Simulation summary

MACE-MPA-0 (machine-learned potential) gives IrCo2 [No. 140] a cell volume per atom of 13.5 Å³ per atom.

vdW-DF3-opt2 gives CdCs4As2 [No. 166] a cell volume per atom of 46.8 Å³ per atom.

DFT (r2SCAN) predicts that ordered Cs0.75Rb0.25O2 [No. 5] has a cell volume per atom of 21.5 Å³ per atom.

DFT (r2SCAN) gives Al8PtCoMo2 [No. 146] ((10-10) in-plane biaxial strain of -1.5%) a cell volume per atom of 14.3 Å³ per atom.

DFT (r2SCAN) gives ZrCaLi2As4 [No. 99] ((110) in-plane biaxial strain of +0.75%) a cell volume per atom of 19.3 Å³ per atom.

As measured, Co3W (P63/mmc) has a volume of 11.69 Å³/atom (diffraction). EAM (force field) gives Co3W [No. 223] a cell volume per atom of 12.8 Å³ per atom.

DFT-PBEsol gives AgAlGeO4 [I-4] a cell volume per atom of 14.2 Å³ per atom.

PET-OMat-S (machine-learned potential) gives LiMgCu12Al2 [Imm2] (+0.8% biaxial strain in the (010) plane) a cell volume per atom of 12.6 Å³ per atom.

hybrid DFT (HSE06) predicts that PtCu3Al [Imm2] has a cell volume per atom of 13.0 Å³ per atom.

DFT (r2SCAN) gives Al3Co3TiTa [No. 25] (remark: doubtful: the cells may be in different spin or electronic states, so their differences needn't come from the stated change) a cell volume per atom of 13.5 Å³ per atom.

In the lab, C8H6Br4 (P-1) shows a volume of 14.70 Å³/atom (100 K, diffraction). r²SCAN+D4 gives C8H6Br4 [No. 2] a cell volume per atom of 14.7 Å³ per atom.

rSCAN predicts that MoBiN3 [No. 40] has a cell volume per atom of 15.5 Å³ per atom.

DFT (r2SCAN) predicts that PdNbSi [No. 62] ((001) in-plane biaxial strain of +1%) has a cell volume per atom of 15.2 Å³ per atom.

DFT (r2SCAN) predicts that SnCd2Pb2Se5 [No. 2] (at a pressure of 4 GPa) has a cell volume per atom of 24.9 Å³ per atom.

Measurements on CoSe2 (Pa-3) at ambient pressure find a volume of 16.76 Å³/atom (diffraction). HISS predicts that CoSe2 [C2/m] (at 6 GPa) has a cell volume per atom of 16.0 Å³ per atom.

AM05 gives Li4OBr2 [I4/mmm] (-1% biaxial strain in the (110) plane) a cell volume per atom of 14.9 Å³ per atom.

non-SCC DFTB (tight binding) gives Si5C3 [No. 115] a cell volume per atom of 14.6 Å³ per atom.

DFT-PBEsol predicts that NiW3Ti2 [No. 5] (at a pressure of 4 GPa) has a cell volume per atom of 14.8 Å³ per atom.

DFT (r2SCAN) gives PdNi11V2Ca2 [No. 139] (at a pressure of 2 GPa) a cell volume per atom of 12.4 Å³ per atom.

GAM gives VBaCl6 [No. 148] a cell volume per atom of 26.1 Å³ per atom.

DFT-PBEsol predicts that Al3Cu7Ru2 [No. 119] ((001) in-plane biaxial strain of +2%) has a cell volume per atom of 12.4 Å³ per atom.

DFT (r2SCAN) gives Cd4SiGe3N8 [P-4] a cell volume per atom of 12.8 Å³ per atom.

hybrid DFT (HSE06) predicts that IrZnF6 [No. 163] has a cell volume per atom of 12.8 Å³ per atom.

Experiment gives C4H6N4O3S2 (P-1) at ambient pressure a volume of 10.81 Å³/atom (100 K, diffraction). rVV10 gives C4H6N4O3S2 [No. 2] (at a pressure of 2 GPa) (remark: doubtful: the cell isn't fully relaxed) a cell volume per atom of 9.6 Å³ per atom.